First-principles data

| crystal | space group | system | theory | remark | work function [eV] | experimental value |
|---|---|---|---|---|---|---|
| CsFeGaF6 | P312 | (11-20) surface, 8.1 Å film | DFT-LDA | - | 3.84 | - |
| Ag2Cu3 | R-3m | (10-11) slab, 9.4 Å film | vdW-DF-cx | - | 4.22 | - |
| Ba7CaSr4 | P-3m1 | (10-10) slab, 17.5 Å film | BEEF-vdW | - | 2.54 | - |
| Rh2Ta3V3 | R32 | (10-10) slab, 6.0 Å film | HSE06 hybrid DFT | - | 4.01 | - |
| MnS4Sn | P2/m | nanosheet, 3 layers | r2SCAN+rVV10 | - | 6.23 | - |
| NiPtRhW | I-4m2 | (100) slab, 7.6 Å film | DFT (PBEsol) | - | 5.13 | - |
| MgSc5Se6 | C2/m | (010) slab, 5.7 Å film | r2SCAN meta-GGA | - | 2.91 | - |
| Cs2TcF6 | P-3m1 | (11-20) surface, 12.4 Å film | HSE06 hybrid DFT | - | 4.53 | - |
| AgAuNi2Sn4 | C2/m | (010) slab, 4.1 Å film | r2SCAN meta-GGA | - | 4.55 | - |
| Cu3NiPt2 | I4_1/amd | (001) slab, 22.0 Å film | r2SCAN+rVV10 | - | 5.35 | - |
| MoNiP | Pnma | (001) slab, 10.4 Å film | r2SCAN meta-GGA | - | 4.05 | - |
| Ag3Ga3Mg | R-3 | (10-11) slab, 12.2 Å film | OFR2 | - | 4.11 | - |
| Mg3PdZn | - | (110)-cut slab, about 9 Å thick (on the ordered crystal's own axes), with In for the outermost Mg | r2SCAN meta-GGA | - | 4.14 | - |
| PtAl3 | Pnma | (100) surface, 13.7 Å film | HSE12s | - | 4.28 | - |
| AuCrTe2 | R-3m | (11-20) slab, 7.9 Å film | r2SCAN+rVV10 | - | 5.18 | - |
| AgF5K | - | (100)-cut slab, about 13 Å thick (on the ordered crystal's own axes), with Br for the outermost F | HISS | - | 8.40 | - |
| In2Mg | Cm | (010) slab, 8.4 Å film | r2SCAN meta-GGA | - | 3.59 | - |
| La2O | P4/mmm | (110) slab, 7.7 Å film | HISS | - | 2.39 | - |
| AuBi4Pd2 | R-3m | (10-11) slab, 3.9 Å film | DFT (PBEsol) | - | 4.18 | - |
| Al2Mg2Zn3 | - | (010)-cut slab, about 10 Å thick (on the ordered crystal's own axes), with Cd for the outermost Mg | BEEF-vdW | - | 4.54 | - |
| SrAg2GaS4 | I-42m | (100) surface, 10.1 Å film | r2SCAN+D3(BJ) | - | 6.20 | - |
| IrRhW2 | - | (110)-cut slab, about 8 Å thick, with Cu for the outermost Rh | HSEsol | - | 4.58 | - |
| Co5IrNi | I4mm | (100) slab, 6.3 Å film | BEEF-vdW | - | 4.74 | - |
| VMnRuCo | F-43m | (110) surface, 6.2 Å film | r2SCAN meta-GGA | doubtful | 4.74 | - |
| Mg2PtSr | R3m | (11-20) slab, 13.8 Å film | vdW-DF3-opt1 | - | 3.24 | - |
| Co6NbTi5 | Immm | (010) slab, 9.7 Å film | DFT (PBEsol) | - | 4.40 | - |
| C3Si4Sn | R3m | (11-20) slab, 5.0 Å film | r2SCAN meta-GGA | - | 4.96 | - |
| SrSb2 | P21/m | (110) surface, 9.5 Å film | r2SCAN+SOC | - | 4.15 | - |
| AsSn3Te2 | I4/mmm | (110) slab, 6.1 Å film | HSE06 hybrid DFT | - | 4.56 | - |
| AlLa3Pd6Zn2 | - | (10-10)-cut slab, about 10 Å thick (on the ordered crystal's own axes), with Y for the outermost La | AM05 | doubtful: the cells may differ in a second way, such as a distortion that only some of them made, so their differences needn't come from the stated change | 3.71 | - |
| As4CdGeIn2 | I-42m | (100) slab, 12.0 Å film | DFT (PBEsol) | - | 3.97 | - |
| PtTe2 | P6_3mc | nanosheet, 2 layers | SG4 | - | 4.12 | PtTe2 (1T, P-3m1): work function 4.65 eV (single crystal, (001) face, ultraviolet photoelectron spectroscopy) |